{"compound": "tetragonal Al2MoW5", "space_group": "P-4m2, tetragonal", "method": "HSE03+SOC", "calculated band gap [eV]": 0.00}
{"compound": "tetragonal IrPt2RhSc2Zn2", "space_group": "P-4m2, tetragonal", "method": "PBEsol", "calculated band gap [eV]": 0.00}
{"compound": "triclinic AuInTe4", "space_group": "P-1, triclinic", "method": "MACE-MPA-0 (machine-learned potential)", "shear modulus (Hill average) [GPa]": 13.26, "Young's modulus (Hill average) [GPa]": 34.70, "Poisson's ratio (Hill average)": 0.309, "longitudinal speed of sound in a polycrystal [km/s]": 2.541, "transverse speed of sound in a polycrystal [km/s]": 1.336, "elastic Debye temperature [K]": 142.2}
{"compound": "trigonal Ag2Al4CuIr", "space_group": "P3m1, trigonal", "system": "neutral Ag_Al (next to 3 Ir), 32-site supercell", "method": "HSE06", "density of states within about 0.4 eV of the Fermi level [states/eV per atom]": 0.222}
{"compound": "orthorhombic MnO8SbSn2", "space_group": "Cmmm, orthorhombic", "method": "r2SCAN", "lattice constant a [Å]": 6.515, "lattice constant b [Å]": 6.626, "lattice constant c [Å]": 6.380}
{"compound": "orthorhombic Al4CaPt(110) surface", "space_group": "Cmcm, orthorhombic", "system": "8.1 Å thick film", "method": "HSE06", "remark": "doubtful: it includes the strain energy of another functional's geometry", "surface energy [J/m2]": 1.33}
{"compound": "rhombohedral Ba2NiP", "space_group": "R3m, rhombohedral", "method": "r2SCAN", "lattice constant a [Å]": 4.179, "lattice constant c [Å]": 26.16}
{"compound": "NiAuZn3", "space_group": "P21/m", "method": "vdW-DF-C09", "density of states within about 0.2 eV of the Fermi level [states/eV per atom]": 0.290}
{"compound": "tetragonal AgIrTi4", "space_group": "P4/mmm, tetragonal", "method": "r²SCAN-L", "density of states within about 0.4 eV of the Fermi level [states/eV per atom]": 0.584}
{"compound": "tetragonal Pd3Sn", "space_group": "I4/mmm, tetragonal", "method": "OFR2", "density of states within about 0.4 eV of the Fermi level [states/eV per atom]": 0.401}
{"compound": "cubic Al12W", "space_group": "Im-3, cubic", "system": "Sn_Al, 1-in-24 replacement", "method": "PBEsol", "density of states within about 0.4 eV of the Fermi level [states/eV per atom]": 0.310}
{"compound": "tetragonal CuHfZr2(110) surface", "space_group": "P4/mmm, tetragonal", "system": "4.4 Å thick film", "method": "MACE-MPA-0 (machine-learned potential)", "surface energy [J/m2]": 1.49}
{"compound": "Rb2Cu2ZrS4", "space_group": "C2/m", "method": "r²SCAN+rVV10", "remark": "doubtful: the gap is so narrow that the bands may be crossed or inverted", "calculated band gap [eV]": 0.11}
{"compound": "triclinic AlSr3Zn3", "space_group": "P-1, triclinic", "system": "neutral V_Zn (next to 1 Al and 1 Zn), 28-site supercell", "method": "PBEsol", "density of states within about 0.4 eV of the Fermi level [states/eV per atom]": 0.742}
{"compound": "rhombohedral Pd5Pt3", "space_group": "R-3m, rhombohedral", "system": "neutral Pt_Pd (site 1 of 3), 32-site supercell", "method": "HSE06", "density of states within about 0.4 eV of the Fermi level [states/eV per atom]": 1.208}
{"compound": "Cr3Si-type Mo3Si", "system": "Nb_Si, 25% Nb doping", "method": "PBEsol+DMFT", "largest lasting moment of a d shell in the paramagnet [μB]": 0.105, "largest instantaneous moment of a d shell [μB]": 1.745}
{"compound": "hexagonal Ir3Ti4", "space_group": "P63/m, hexagonal", "method": "r2SCAN", "lattice constant a [Å]": 7.519, "lattice constant c [Å]": 4.433}
{"compound": "tetragonal LaMg2Pd2", "space_group": "I4/mmm, tetragonal", "method": "PBEsol", "lattice constant a [Å]": 4.115, "lattice constant c [Å]": 12.37}
{"compound": "orthorhombic GaLaO3", "space_group": "Pnma, orthorhombic", "system": "Nb_La, 1-in-8 replacement", "method": "WC", "net spin moment of the cell [μB]": 2, "largest spin moment on one atom [μB]": 1.357}
{"compound": "cubic CoGaRuV(110) surface", "space_group": "F-43m, cubic", "system": "6.2 Å thick film", "method": "r2SCAN", "remark": "doubtful", "magnetic moment [μB/atom]": 0.14}
{"compound": "hexagonal GaHf4N2Sn(11-20) surface", "space_group": "P-6m2, hexagonal", "system": "8.0 Å thick film", "method": "WC", "density of states within about 0.2 eV of the Fermi level [states/eV per atom]": 0.438}
{"compound": "tetragonal In3PtY4", "space_group": "P4/mmm, tetragonal", "method": "PET-OMAD-S (machine-learned potential)", "bulk modulus [GPa]": 67}
{"compound": "cubic BaMoO3", "method": "HSE06", "calculated band gap [eV]": 0.00}
{"compound": "tetragonal AgAl3Ni2(110) surface", "space_group": "P4/mmm, tetragonal", "system": "10.2 Å thick film", "method": "r2SCAN", "remark": "doubtful", "density of states within about 0.2 eV of the Fermi level [states/eV per atom]": 0.403}
{"compound": "trigonal Al2GaN2P", "space_group": "P3m1, trigonal", "system": "neutral V_N (next to 1 Al and 3 Ga), 24-site supercell", "method": "r2SCAN", "density of states within about 0.4 eV of the Fermi level [states/eV per atom]": 0.153}
{"compound": "tetragonal HfRh6Sn", "space_group": "P4/mmm, tetragonal", "system": "Pb_Sn, 1-in-4 replacement", "method": "PBEsol", "density of states within about 0.4 eV of the Fermi level [states/eV per atom]": 0.941}
{"compound": "CY2 electride(10-11) surface", "system": "12.2 Å thick film", "method": "PBEsol", "work function [eV]": 2.74, "measured": "CY2 (R-3m): work function = 2.9 eV (polycrystal, photoelectron spectroscopy)"}
{"compound": "hexagonal Ga3RhSn2Y3", "space_group": "P-62m, hexagonal", "method": "optB86b-vdW", "calculated band gap [eV]": 0.00}
{"compound": "tetragonal MoNNb(101) surface", "space_group": "P4/nmm, tetragonal", "system": "11.4 Å thick film", "method": "PBEsol", "surface energy [J/m2]": 3.42}
{"compound": "tetragonal InNi5V", "space_group": "P4/mmm, tetragonal", "system": "neutral v_Ni (12-fold site), 28-site supercell", "method": "HISS", "density of states within about 0.4 eV of the Fermi level [states/eV per atom]": 0.372}
{"compound": "monoclinic AuNiSn3(110) surface", "space_group": "P21/c, monoclinic", "system": "9.2 Å thick film", "method": "r²SCAN+rVV10", "surface energy [J/m2]": 0.67}
{"compound": "Nb3Ru4In", "space_group": "R-3m", "system": "Zr substituting for Nb (8-fold site), 1 in 12", "method": "r2SCAN", "density of states within about 0.4 eV of the Fermi level [states/eV per atom]": 0.934}